Simulation summary

Bi substituting for Sn in SnS2 (I-42d) (1 in 10) was studied in r2SCAN, where its substitution energy equals 1.70 eV. In experiments on CsGaS3 (P21/c), the band gap is 2.78 eV (powder, optical absorption edge). CsGaS3 (P21/c) was studied in HSE06, where its calculated largest energy gap near the Fermi level equals 3.625 eV and its calculated HOMO-LUMO energy gap ΔEHL equals 3.625 eV. The (101) face of alpha-CuAlBr₄ (P-42c, no. 112) (5.0 Å thick) was studied in HSE12, where its ionization potential equals 7.56 eV. Within LDA, neutral antisite nitrogen on the chlorine sublattice (N_Cl) in cubic CuH₃NCl (I2₁3, no. 199) (supercell size: 48 atoms) is found to have a calculated largest energy gap near the Fermi level of 1.492 eV and a calculated HOMO-LUMO energy gap ΔEHL of 0.487 eV. Within rev-vdW-DF2, rhombohedral CaTlSCl (R3m, no. 160) is found to have a calculated energy gap of 2.49 eV. monoclinic Mn₄PAs₃ (Pm, no. 6) was studied in PBEsol, where its DOS near EF (about ±0.4 eV) equals 0.625 states/eV per atom, its spin polarisation near the Fermi level equals -42.54 % and its max. atomic spin moment ms equals 1.653 Bohr magnetons. A rhenium-for-strontium substitution (Re_Sr) in orthorhombic SrSnO₃ (Imma, no. 74) (on 1 of 8 sublattice sites) was studied in r2SCAN, where its substitution energy equals 9.33 eV. The (101) surface of Zr5Ag (P4/mmm) (6.1 Å film) was studied in r2SCAN, where its surface energy γ equals 1.78 J/m². Within mBJ, the neutral neon interstitial (Neᵢ) in monoclinic BaCrSeO₆ (C2, no. 5) (supercell size: 27 atoms) is found to have a net spin magnetisation per cell of 6 Bohr magnetons and a max. atomic spin moment ms of 1.715 Bohr magnetons. Within r2SCAN-L, a neutral gold vacancy (V_Au) (next to 1 Ag, 5 Au, 3 In and 1 Sb) in monoclinic Au₆AgIn₂Sb (Cm, no. 8) (30-atom host supercell, chemical potentials taken from the elemental phases) (remark: doubtful: it includes the strain energy of another functional's geometry) is found to have an E_form of 0.05 eV. Within PBEsol+SOC, the (10-10) surface of UPtAl (P-62m) (5.9 Å film) (remark: doubtful: the cells may be in different spin or electronic states, so their differences needn't come from the stated change) is found to have a magnetic moment per atom of 0.70 Bohr magnetons per atom. The (110) face of tetragonal Rh₄Co₅ (I4/mmm, no. 139) (10.8 Å thick) was studied in r2SCAN, where its DOS near EF (about ±0.2 eV) equals 0.958 states/eV per atom, its spin polarisation near the Fermi level equals -50.86 % and its max. atomic spin moment ms equals 2.142 Bohr magnetons. Within SG4, the (100) face of tetragonal Nb₆VPd (I4/mmm, no. 139) (9.1 Å thick) (remark: doubtful: it includes the strain energy of another functional's geometry) is found to have a surface energy γ of 2.41 J/m². The (001) face of orthorhombic Ba₃CaMg (Cmcm, no. 63) (9.3 Å thick) was studied in r2SCAN+SOC, where its electron work function equals 2.50 eV. Within HSE06, Cs2AgCoI5Cl (Cm) is found to have a ⟨dNN⟩ for Cl of 2.281 Å and a ⟨dNN⟩ for I of 2.644 Å. Cl substituting for Se in Hf4SnC2Se (P-6m2) (1 in 4) was studied in r2SCAN, where its DOS near EF (about ±0.4 eV) equals 0.288 states/eV per atom. Within r2SCAN, a neutral native phosphorus interstitial (Pᵢ) in tetragonal In₄PAsSb₂ (I-42m, no. 121) (32-atom host supercell, chemical potentials taken from the elemental phases) (remark: doubtful) is found to have an E_form of 2.08 eV. A lead-for-antimony substitution (Pb_Sb) in monoclinic SbTeSe (C2/m, no. 12) (on 1 of 12 sublattice sites) was studied in HSE06, where its substitution energy equals 0.23 eV. A carbon-for-boron substitution (C_B) in hexagonal CaNi₄B (P6/mmm, no. 191) (on 1 of 6 sublattice sites) was studied in HSE06, where its DOS near EF (about ±0.4 eV) equals 0.399 states/eV per atom. Within HSE03, monoclinic In₃NAsSb (Cm, no. 8) is found to have a DOS near EF (about ±0.4 eV) of 0.086 states/eV per atom. Within rVV10, a selenium-for-tellurium substitution (Se_Te) (site 3 of 3) in 1T'-TaTe₂ (on 1 of 18 sublattice sites) is found to have a substitution energy of -0.73 eV. A neutral cesium vacancy (V_Cs) (7-fold site) in monoclinic Cs₂AsTe₃ (P2₁/c, no. 14) (24-atom host supercell, chemical potentials taken from the elemental phases) was studied in PBEsol, where its E_form equals 2.78 eV. As measured, SrZnO2 (Pnma) has a volume of 13.90 Å³/atom (diffraction). rhombohedral SrZnO₂ (R-3m, no. 166) was studied in MACE-MPA-0+D3(BJ) (machine-learned potential), where its mean atomic volume equals 18.9 Å3/atom. An antimony-for-bismuth substitution (Sb_Bi) in trigonal Zr₆FeBi₂ (P31m, no. 157) (on 1 of 6 sublattice sites) was studied in r2SCAN+SOC (remark: doubtful: it includes the strain energy of another functional's geometry), where its substitution energy equals -1.06 eV. Within r2SCAN, the (100) face of tetragonal LaPdAgSn₂ (P4/nmm, no. 129) (6.8 Å thick) is found to have an average nearest-neighbor distance of 2.786 Å, a geometric slab thickness excluding atomic radii of 5.165 Å and a shortest interatomic contact of 2.576 Å. The (010) face of monoclinic SnGe₃Se₃Te (Cm, no. 8) (8.1 Å thick) was studied in HSE06, where its calculated smallest valence-to-conduction band gap at the same k-point equals 1.520 eV. A sheet of trigonal SbSe₂ (P-3m1, no. 164) (1L) was studied in HSE06+D3(BJ), where its calculated energy gap equals 0.00 eV. The (100) face of tetragonal Be₄B (P4/nmm, no. 129) (6.7 Å thick) was studied in rev-vdW-DF2, where its electron work function equals 4.85 eV. Within PBEsol, the (100) surface of SnGeTe2 (Fdd2) (19.4 Å film) is found to have an EA of 4.28 eV. Within PBEsol, a substitutional magnesium dopant (Mg_Fe) in bcc Fe (Im-3m, no. 229) (on 1 of 32 sublattice sites) is found to have a DOS near EF (about ±0.4 eV) of 0.953 states/eV per atom, a spin polarisation near the Fermi level of 31.67 %, a net spin magnetisation per cell of 63.92 Bohr magnetons and a max. atomic spin moment ms of 2.179 Bohr magnetons. Within rVV10, a chlorine-for-sulfur substitution (Cl_S) (next to 2 Hf and 1 Zr) in triclinic HfZr₂S₃Te₃ (P1, no. 1) (on 1 of 12 sublattice sites) is found to have a lattice parameter a of 3.825 Å, a cell length b of 6.548 Å, a lattice parameter c of 10.12 Å, an average nearest-neighbor distance at the 3-coordinate dopant site of 2.741 Å and a lattice volume change on a per-atom basis of 0.257 %. TiMnO4 (I-4m2) was studied in HSE06, where its calculated energy gap equals 1.59 eV.